Computed values

DFT-LDA run on VCsSe2 (space group C2/c, no. 15), (001) surface plane, d_slab = 8.0 Å finished: maximum site-projected spin moment = 2.327 Bohr magnetons
PBEsol+SOC run on MnPtSe4 (space group C2/m) (remark: not the ground state) finished: maximum site-projected spin moment = 3.057 Bohr magnetons, magnitude of the largest atomic orbital magnetic moment = 0.023 Bohr magnetons
DFT (PBEsol) run on PbHgEu (space group P6_3mc, no. 186), (10-10) surface plane, d_slab = 4.3 Å finished: maximum site-projected spin moment = 6.990 Bohr magnetons
r2SCAN+D3(BJ) run on Na3VBr6 (space group C2) finished: maximum site-projected spin moment = 1.926 Bohr magnetons
DFT (PBEsol) run on Sn4MnTe5 (space group I4, no. 79), (110) surface plane, d_slab = 6.9 Å (remark: not the ground state) finished: maximum site-projected spin moment = 4.244 Bohr magnetons
r2SCAN+rVV10 run on NiWO4 (space group P2/c) (remark: not the ground state) finished: maximum site-projected spin moment = 1.689 Bohr magnetons; vs experiment: ordered moment 2.25 μB (for Ni, by neutron diffraction, on a single crystal)
DFT (r2SCAN) run on MnLu2Se4 (space group I4_1/amd, no. 141) finished: maximum site-projected spin moment = 4.486 Bohr magnetons
HISS run on CmCl3 (space group P6_3/m, no. 176), (0001) surface plane, d_slab = 10.3 Å finished: maximum site-projected spin moment = 6.830 Bohr magnetons
HSE03 run on Co4FeHf (space group F-43m, no. 216), Au replacing Co, substituted fraction x = 1/16 finished: maximum site-projected spin moment = 3.295 Bohr magnetons
HSEsol run on Al3AsSb2 (space group I-4m2, no. 119), neutral As vacancy defect, supercell of 54 atoms finished: maximum site-projected spin moment = 0.054 Bohr magnetons
PBEsol+SOC run on Al4Fe5Si (space group P4/mmm, no. 123), (110) surface plane, d_slab = 4.0 Å finished: maximum site-projected spin moment = 2.020 Bohr magnetons, magnitude of the largest atomic orbital magnetic moment = 0.065 Bohr magnetons
PBEsol+U run on MnCs3F7 (space group P4/mbm, no. 127) finished: maximum site-projected spin moment = 2.868 Bohr magnetons
HISS run on MnSe (manganese selenide) (space group P6_3/mmc, no. 194), (11-20) surface plane, d_slab = 3.8 Å (remark: not the ground state) finished: maximum site-projected spin moment = 4.396 Bohr magnetons
DFT (PBEsol) run on CoC4N2H4Cl2, two-dimensional structure finished: maximum site-projected spin moment = 0.861 Bohr magnetons
mBEEF run on MoSc2CaO6 (space group R3, no. 146) finished: maximum site-projected spin moment = 1.690 Bohr magnetons
DFT (PBEsol) run on LaCo2 (space group Fd-3m), Fe substituting for Co, 1 in 16 finished: maximum site-projected spin moment = 2.074 Bohr magnetons
hybrid DFT (HSE06) run on MgLa2FeSe3S3 (space group R3) finished: maximum site-projected spin moment = 1.258 Bohr magnetons
hybrid DFT (HSE06) run on VFrTe2 (space group C2/c, no. 15) finished: maximum site-projected spin moment = 2.148 Bohr magnetons
r2SCAN+rVV10 run on FeRuSrO6 (space group P312, no. 149), (11-20) surface plane, d_slab = 7.6 Å finished: maximum site-projected spin moment = 2.883 Bohr magnetons
DFT (PBEsol) run on Ga2MnWO8 (space group Cmmm), (100) surface, 9.5 Å film finished: maximum site-projected spin moment = 3.054 Bohr magnetons
HSEsol run on CoRh2IrO8 (space group Cmmm, no. 65), neutral Rh vacancy defect, supercell of 24 atoms finished: maximum site-projected spin moment = 0.698 Bohr magnetons
DFT (r2SCAN) run on NiMg5O6 (space group C2/m, no. 12) finished: maximum site-projected spin moment = 1.642 Bohr magnetons
DFT (r2SCAN) run on M-YTaO4 (space group C2/c), Sr substituting for Ta, 1 in 4 (remark: doubtful) finished: maximum site-projected spin moment = 0.567 Bohr magnetons
MGGAC run on Cs2UBr6 (cesium hexabromouranate(IV)) (space group Fm-3m, no. 225), (111) surface plane, d_slab = 12.7 Å finished: maximum site-projected spin moment = 2.057 Bohr magnetons
r2SCAN+SOC run on CdTbRbTe3 (space group Cmcm, no. 63) (remark: not the ground state; doubtful) finished: maximum site-projected spin moment = 5.771 Bohr magnetons, magnitude of the largest atomic orbital magnetic moment = 0.414 Bohr magnetons
TASK run on CoFeAu2F12 (space group P-1, no. 2) finished: maximum site-projected spin moment = 4.299 Bohr magnetons
r2SCAN+D3(BJ) run on MnS6F2 (space group C2/m, no. 12), two-dimensional structure, 2 ML (remark: not the ground state) finished: maximum site-projected spin moment = 4.369 Bohr magnetons
DFT (r2SCAN) run on KMnF4 (potassium tetrafluoromanganate(III)) (space group P2_1/c, no. 14), (010) surface plane, d_slab = 11.5 Å finished: maximum site-projected spin moment = 3.418 Bohr magnetons
HSEsol run on FeCo3Pd2 (space group P-3m1), (10-10) surface, 4.5 Å film finished: maximum site-projected spin moment = 3.298 Bohr magnetons
HISS run on TiWHf2O8 (space group Cmm2, no. 35), (100) surface plane, d_slab = 10.0 Å finished: maximum site-projected spin moment = 0.959 Bohr magnetons
DFT (PBEsol) run on CrInCs2Br6 (space group Fm-3m, no. 225), neutral O in an interstitial position, supercell of 30 atoms (remark: not the ground state; doubtful: two programs disagree under PBEsol) finished: maximum site-projected spin moment = 3.526 Bohr magnetons
PBEsol+U run on RbMgCrF6 (space group P312), (11-20) surface, 7.8 Å film finished: maximum site-projected spin moment = 2.813 Bohr magnetons